First-principles data

HfVSe4, sheet, -1% uniaxial strain along a shortest lattice vector
functional: PBEsol
lattice parameter along the a axis: 3.478 Å
b-axis length: 6.113 Å
average nearest-neighbour interatomic distance: 2.536 Å
thickness between the outermost atoms: 3.241 Å
minimum first-shell coordination distance d$_{min}$ of Hf: 2.622 Å
largest Hf–ligand distance in the first coordination shell: 2.631 Å

hexagonal W$_3$AlC$_2$ (P6$_3$/mmc, no. 194), +2.25% biaxial strain in the (0001) plane, other dimensions held
functional: LDA
calculated band-gap energy: 0.0 eV

orthorhombic Ca$_2$Mg$_2$OF$_6$ (Pmmn, no. 59), +2% biaxial strain in the (001) plane
functional: HSE06@PBE
calculated minimum direct band gap: 6.333 eV

ZnAl2O4 spinel (Fd-3m), -2.4% biaxial strain in the (001) plane, other dimensions held
functional: rigid-ion Morse (force field)
strain energy: 17.50 meV atom⁻¹
mean in-plane stress (negative in compression): -13.24 GPa

hexagonal MoZrN$_2$ (P6$_3$/mmc, no. 194)
functional: PBEsol
density of states within about 0.2 eV of the Fermi energy: 0.268 states/eV per atom

monoclinic MgZnCl$_4$ (P2/m, no. 10)
functional: MACE-MPA-0+D3(BJ) (machine-learned potential)
lowest optical-branch frequency at the BZ center (negative for an imaginary mode): 86.33 cm⁻¹

SiSn (F-43m)
functional: LDA
average volume per atom: 26 Å3/atom

MoGeHf (I4mm)
functional: PBEsol
mass per unit volume: 11.39 g/cm^3
average nearest-neighbour interatomic distance: 2.749 Å
lattice parameter along the a axis: 3.380 Å
cell parameter along the c axis: 8.858 Å
mean distance between the hafnium site and the 10 closest atoms: 2.861 Å

orthorhombic silicon diselenide (Ibam, no. 72)
functional: PBE+D3(BJ)
lattice parameter along the a axis: 5.857 Å
b-axis length: 9.464 Å
cell parameter along the c axis: 5.838 Å
mass per unit volume: 3.818 g/cm^3
average nearest-neighbour interatomic distance: 2.297 Å
minimum nearest-neighbour distance for Si: 2.297 Å
experiment: a = 6.003 Å (quoted from Pearson's Handbook, on the paper's own axes), density 3.65 g/cm³

hexagonal Ti$_2$Co$_2$GeSi (P-6, no. 174), +1.5% uniaxial strain along [0001]
functional: PET-OMat-S (machine-learned potential)
strain energy: 1.490 meV atom⁻¹
tension-positive uniaxial stress: 2.379 GPa

cubic HfNb (Pm-3m, no. 221)
functional: PBE
remark: doubtful: it includes the strain energy of another functional's geometry
ΔE relative to C2/m: -52.13 meV atom⁻¹

zinc-blende ZnSe (F-43m), -1.5% biaxial strain in the (001) plane
functional: PBE
strain energy: 2.696 meV atom⁻¹
mean in-plane stress (negative in compression): -1.151 GPa